- cubic PbCsCl₃ (Pm3̄m): SCAN formation energy per atom -1.74 eV atom⁻¹
- Sb₂Te₃ (Pnma): MACE-MPA-0+D3(BJ) (machine-learned potential) lowest optical phonon frequency at Γ (imaginary shown as negative) 10.77 cm⁻¹
- Zn2SnGeO6 (R3), +2.4% biaxial strain in the (0001) plane: rigid-ion Morse (force field) V/N 10.8 Å3/atom
- 2H delafossite InCuO₂: r2SCAN+D3(BJ) (remark: without LO-TO splitting) highest-frequency Γ mode without LO–TO splitting 733 cm⁻¹; vs experiment: InCuO2 (3-layer polytype, R-3m): highest zone-centre phonon 678 cm⁻¹ (powder, Raman)
- ordered Hf₀.₅Zr₀.₅SnO₄ (P2): MACE-MPA-0 (machine-learned potential) formation energy per atom -2.68 eV atom⁻¹
- ordered In₀.₅Ga₀.₅Se (R3m), +4.5% uniaxial strain along [1-100]: r2SCAN+D3(BJ) strain-induced change in total energy 11.63 meV/atom, longitudinal stress in uniaxial tension (+) or compression (−) 3.098 GPa
- rock-salt TiC (Fm-3m), at 9 GPa: revTPSS V/N 9.8 Å3/atom; vs experiment: TiC (Fm-3m) at ambient pressure: volume 10.13 Å³/atom (diffraction)
- ordered In₀.₇₅Ga₀.₂₅As₀.₂₅Sb₀.₇₅ (Pmm2): DFT-PBEsol V/N 31.4 Å3/atom